Calculated properties

Experiment gives HgO (Imm2) a volume of 16.13 Å³/atom (diffraction). rVV10 predicts that hexagonal mercury(II) oxide has an atomic volume of 17.1 A^3/atom. DFT-PBEsol predicts that Ga (gallium) in P-1 has an electronic density of states near the Fermi level (within about 0.4 eV) of 0.367 states/eV per atom.